Computed values

According to DFT-PBE, Mn2NH (#123) (compare: elements) has a PBE-optimized volume of 7.92 Å³/atom, a GGA-PBE formation energy E_form of -0.171 eV per atom and a max. atomic moment μ_max (PBE) of 2.28 μB.
At the DFT-r2SCAN level, Tl2SrO2 (#166) shows a static ε_r of 20.
According to r2SCAN+rVV10, Cs2LiYBr6 (Fm-3m) has a wavenumber of the lowest optical phonon at the Γ point of 22 cm⁻¹ and a highest optical phonon frequency for q → 0 including the nonanalytic term of 248 cm⁻¹.
In experiments on TlTe (I4/mcm), the volume is 32.37 Å³/atom (diffraction). At the r2SCAN+rVV10 level, TlTe (R-3m) shows a cell volume per atom of 37 Å³/atom.
According to r2SCAN+rVV10, YCCl (#12) has an optical transmission window width above the lowest-energy plasmon of 0.66 eV, a width of the photon-energy interval showing hyperbolic behaviour of 0.93 eV, a CIELAB chroma of 5, a perceptual lightness L* of 53, an a* (+ red, − green) of -3 and a CIE 1976 colour parameter b* of -4.
When AlH3 (R-3c) is measured, the density is 1.48 g/cm³ and the cohesive energy is 2.67 eV per atom. According to DFT-r2SCAN, AlH3 (R-3c) has a theoretical density of 1.49 g/cm3 and a crystal binding energy relative to isolated atoms of 2.72 eV per atom.
According to DFT-r2SCAN, CaZn3 (P63/mmc) has a theoretical density of 4.95 g/cm3, an energy above the lowest-energy combination of other phases of 91 meV atom⁻¹, a crystal binding energy relative to isolated atoms of 1.83 eV per atom and a density of states at the Fermi level of 0.41 per eV per atom.
At the DFT-r2SCAN level, OsSbP (#31) shows an optical permittivity ε_opt of 18.23.